alpha-manganese(II) sulfide [Fm-3m, #225] was studied in rVV10, where its volume equals 17.2 A^3/atom. As measured, it has a volume of 17.82 Å³/atom (diffraction).

tungsten (W) was studied in LDA, where its compression modulus equals 339 GPa. Experimentally, W (Im-3m) has a bulk modulus of 323.2 GPa (bcc).

Within r2SCANh, monoclinic K3Cr2P3S12 [P21/c, #14] is found to have a volume of 27.3 A^3/atom. Experimentally, it has a volume of 26.15 Å³/atom (diffraction).

Within PBE0, wolframite-type manganese molybdate is found to have a static k value of 17.2. In experiments on MnMoO4 (C2/m), the static permittivity is 8.5 (ceramic, microwave frequency).

Within PBEsol, harmonic, on the crystal relaxed again in that, chalcopyrite AgGaS2 [I-42d] (remark: without LO-TO splitting) is found to have a highest phonon wavenumber at q = 0 (without LO–TO splitting) of 351 1/cm. In the lab, it shows a highest zone-centre phonon of 368.3 cm⁻¹ (E(TO) mode).

tetragonal Sm2Ti2O5S2 [I4/mmm, #139] (at the r2SCAN geometry) was studied in PBE0 (remark: 4f levels left out), where its calculated bandgap energy equals 2.68 eV. As measured, Sm2Ti2O5S2 (I4/mmm) has a band gap of 2.13 eV.

triclinic tungsten oxide tetrafluoride (WOF4) [P-1, #2] was studied in HSE06+D3 (remark: D3 may have made this false), where its a-axis lattice constant equals 5.090 Å, its cell length b equals 8.638 Å, its cell length c equals 8.661 Å, its lattice angle α equals 112.34 degrees, its lattice angle β equals 93.07 degrees and its interaxial angle gamma equals 93.40 degrees.

Within revPBE+D3, La5Si3 [I4/mcm] is found to have a volume of 26.2 A^3/atom. In the lab, La5Si3 (I4/mcm) shows a volume of 28.05 Å³/atom (diffraction).

Within revPBE+D3, 1T-vanadium diselenide is found to have a C33 of 77.8 GPa, a C44 of 40.2 GPa and a C66 of 67.2 GPa.

monoclinic aluminium chloride (AlCl3) [C2/m, #12] was studied in HSE06, where its volume equals 26.0 A^3/atom. Experiment gives it a volume of 22.09 Å³/atom (diffraction).

trigonal slaked lime (Ca(OH)2) [P-3m1, #164] was studied in PBE, where its volume equals 11.4 A^3/atom. In experiments on it, the volume is 11.04 Å³/atom (diffraction).

mullite-type Bi2Fe4O9 was studied in revTPSS (remark: in its own antiferromagnetic order), where its net spin moment equals 0.00 μB/atom.

orthorhombic chromium diantimonide (CrSb2) [Pnnm, #58] was studied in MS2, where its longitudinal sound speed c_l equals 4.46 km s⁻¹, its shear-wave speed equals 2.65 km s⁻¹ and its Debye temperature equals 307 K. Experimentally, CrSb2 (Pnnm) has a Debye temperature of 281 K (orthorhombic marcasite, single crystal, calorimetric, heat capacity).

Within r2SCAN, orthorhombic PrPt [Pnma, #62] is found to have an E_f of -1.23 eV atom⁻¹. In the lab, PrPt (Cmcm) shows a formation enthalpy of -206.9 kJ/mol (298 K, high temperature calorimetry).

Within revPBE+D3, tetragonal EuIrGe3 [I4mm, #107] is found to have an a-axis lattice constant of 4.372 Å and a cell length c of 10.021 Å. In experiments on it, a = 4.43, c = 10.041 Å (tetragonal BaNiSn3-type, powder XRD).

Within vdW-DF-cx, LaAu2Ge2 [I4/mmm] is found to have a longitudinal sound speed c_l of 3.75 km s⁻¹, a shear-wave speed of 1.87 km s⁻¹ and a Debye temperature of 227 K.

Within HSE06, CeCo3B2 [P6/mmm] is found to have a Debye temperature of 537 K. As measured, it has a Debye temperature of 505 K (calorimetric, T^3 term of low-temperature specific heat).

Within OFR2, orthorhombic HoAu3 [Pmmn, #59] is found to have an E_f of -0.76 eV atom⁻¹.

filled skutterudite CaFe4Sb12 was studied in r2SCAN, where its E_f equals -0.08 eV atom⁻¹.

ReCl3 [R-3m] was studied in BLYP (remark: it relaxed far from the starting structure), where its volume equals 54.8 A^3/atom. Experiment gives ReCl3 (R-3m) a volume of 26.13 Å³/atom (diffraction).

Within revPBE, monoclinic LaCOB (Ca4LaO(BO3)3) [Cm, #8] is found to have an E_f of -2.85 eV atom⁻¹.

orthorhombic silver iodate (AgIO3) [Pca21, #29] was studied in HSE06, where its volume equals 16.3 A^3/atom. When it is measured, the volume is 15.94 Å³/atom (diffraction).

Within an optimally tuned hybrid with spin-orbit coupling, tetragonal bismuth oxide bromide (after r2SCAN+rVV10 structural relaxation) is found to have a calculated bandgap energy of 3.27 eV. Experimentally, it has a band gap of 2.8 eV (matlockite (PbFCl type), approximate).

Within CAM-B3LYP, monoclinic Pb7O4(BO3)Br3 [C2/c, #15] (at the r2SCAN geometry) is found to have a calculated bandgap energy of 5.56 eV.